Calculated properties

Rb$_4$CdCl$_6$ (#167) by HSE -> calculated band gap 5.39 eV
CdI2-type GeI$_2$ (#164) by PBEsol, with HSE06's band energies -> acoustic-phonon share of the inverse hole mobility 1/μ$_h$ (nearest 5%) 15 %, hole momentum relaxation time 6 fs, hole mobility parallel to the c axis of a uniaxial crystal 13 cm2/V·s, μ$_h$ (best axis, full matrix elements) 13 cm2/V·s, abs(S) at n$_h$ = 10¹⁸ cm⁻³ (same model) 560 μV/K, density of states effective mass m*$_d$ of holes from HSE06 bands 1.45 m0
GdAuTe$_2$ (#113) by Boltzmann equation in the hybrid HSE06 -> HSE06 average phonon linewidth-to-frequency ratio at 300 K 17.7 %
AgCu$_2$PS$_4$ (#82) by HSE -> frequency of the highest optical mode at Γ calculated with the HSE06 hybrid functional, neglecting LO–TO splitting 506 cm⁻¹, IR intensity of the strongest mode (HSE06) 1177 km/mol per formula unit, HSE06 total integrated infrared absorption intensity per unit volume 13.43 km/mol per Å³, HSE06 IR intensity ratio I$_{max}$/ΣI 58 %, frequency ω of the mode with the highest IR intensity at the HSE06 level 496 cm⁻¹
Ba2TbWO6 (Fm-3m) by HSE (remark: 4f levels left out) -> calculated minimum direct energy gap 1.03 eV
crednerite CuMnO$_2$, transition: Néel by HSE06 fit to orders -> T_N^MF (HSE06, energy mapping) 149 K, Weiss temperature θ from exchange constants fitted to HSE06 spin-configuration energies -164 K, magnon bandwidth from HSE06 energy mapping 19 meV, magnon speed from a fit to HSE06 energies of magnetic configurations 8.2 km s⁻¹
ordered Mg$_{0.75}$Zn$_{0.25}$S (#31), temperature: 300 by Boltzmann equation in r2SCAN+rVV10 -> direction-averaged lattice thermal conductivity κ$_L$ at 300 K from dispersion-corrected r2SCAN 13.63 W/mK, 300 K lattice thermal conductivity (LTC) in the lowest-κ direction from r2SCAN Boltzmann transport calculations 12.06 W/mK, max/min LTC anisotropy at 300 K (DFT-r2SCAN + BTE) 1.20, r2SCAN Boltzmann-equation mean phonon linewidth relative to frequency at 300 K 0.85 %, fraction of the phonon thermal conductivity carried by interband tunneling at 300 K (r2SCAN BTE) 1.44 %
AsHS$_2$ (#9) by r²SCAN -> shear modulus 5 GPa, E 13 GPa
(2 0 1)-oriented TiV$_6$Ge surface (#200) by r²SCAN -> γ$_{surf}$ 2.56 J m⁻²
Mo$_3$Si$_4$ (#139) by GGA-PBEsol -> resistivity of a square wire of width 8 nm at 300 K 73.1 μΩ·cm
orthorhombic TbNi(SO4)(OH)3 (Pnma, #62) by r2SCAN+U -> atomic volume 10.0 Å^3/atom; vs observed: volume = 10.14 Å³/atom (223 K, diffraction)
BiScO$_4$ (#109) by HSE -> atomic volume 12.8 Å^3/atom
MgZn4S5 (P3m1) by Boltzmann equation in r2SCAN -> max/min LTC anisotropy at 300 K (DFT-r2SCAN + BTE) 1.76, 300 K lattice thermal conductivity (LTC) in the lowest-κ direction from r2SCAN Boltzmann transport calculations 13.07 W/mK, r2SCAN Boltzmann-equation mean phonon linewidth relative to frequency at 300 K 1.66 %, average κ$_L$ at 300 K (BTE, r2SCAN) 19.66 W/mK, direction-averaged κ$_L$ (r2SCAN, 300 K, 20 nm grains) 3.45 W/mK
ZrSnTe$_4$ (#10) by r²SCAN -> formation enthalpy -0.56 eV per atom
LaBO$_3$ (#167) by G0W0@r2SCAN (with r2SCAN's spin-orbit coupling added) -> calculated direct QP gap (G₀W₀+SOC) 7.10 eV, calculated G0W0+SOC direct–fundamental gap difference 0.00 eV
monoclinic Dy2 Pb1 Te4 (P2/m) by HSE06, of the electrons alone, at long wavelengths -> linear birefringence 0.112, RI 2.993
La3Au3Sb4 (I-43d) by HSE -> calculated minimum direct energy gap 1.05 eV; vs observed: smallest direct gap = 0.7 eV (polycrystal, optical reflectivity)
LiAlSe2 (Pna21), (011) surface by r²SCAN -> γ$_{surf}$ 0.54 J m⁻²
MgSnAsP (#24), temperature: 600 by r²SCAN -> phonon thermal conductivity along the c axis at 600 K from r2SCAN Boltzmann transport calculations 6.22 W/mK
(3 2 1)-oriented ordered In$_{0.75}$Ga$_{0.25}$Te surface (#121) by r2SCAN+rVV10 -> γ$_{surf}$ 0.35 J m⁻²
Cu3Ti-type Cu$_3$Sn by the bands' velocities (r2SCAN, with PBEsol's spin-orbit correction) -> unscreened plasma frequency (r2SCAN, spin-orbit corrected where applicable) 7.42 eV
Ce$_6$NbO$_{12}$ (#148) by r²SCAN (remark: the magnetic order is undecided) -> magnetization M 0.26 μB/atom
Sc$_4$O$_5$ (#87) by r²SCAN -> formation enthalpy -3.48 eV per atom
K$_3$AuSn$_4$ (#59) by HSE -> calculated minimum direct energy gap 0.73 eV
(1 1 1)-oriented ZrSnO$_4$ surface (#13) by r²SCAN -> VBM depth below vacuum 7.20 eV
(1 0 2)-oriented Y$_5$Ag$_2$Bi surface (#140) by r²SCAN -> work function 3.18 eV
MnCo$_6$Al$_5$ (#65) by r2SCAN+DMFT at 600 K with a fixed double counting, paramagnetic, with an assumed rate for phonons (remark: sensitive to the assumed scattering) -> thermoelectric power calculated within DMFT at 600 K -14.2 μV/K
Ca4MgZn(AsO4)4·4H2O (P-1) by r²SCAN -> incompressibility 86 GPa
TlScMo$_2$O$_8$ (#164) by HSE -> calculated minimum direct energy gap 4.61 eV
BaGa2SiS6 (P1) by r2SCAN+rVV10 -> magnetization M 0.00 μB/atom
sulvanite-type Cu3TaSe4 (P-43m), temperature: 300 by HSE -> phonon thermal conductivity along c at 300 K from Boltzmann transport calculations with the HSE06 hybrid functional 5.28 W/mK
Zn$_3$InAlO$_6$ (#160) by AMSET without the carriers' screening of phonons (r2SCAN's bands fitted to HSE06's, with spin-orbit coupling) -> AMSET-calculated electron mobility μ$_e$ at 900 K 15 cm2/V·s, AMSET power factor at 900 K and optimal electron doping 2.1 μW/(cm K²), AMSET-predicted Seebeck coefficient α at 900 K for 10¹⁹ cm⁻³ electron doping -268 μV/K, zT_max (n-type, 900 K, assumed κ$_{lat}$) 0.17, AMSET electron mobility along the second-best axis at 900 K 17 cm2/V·s, polar optical phonon scattering rate of electrons in the pure crystal at 900 K 328.2 per ps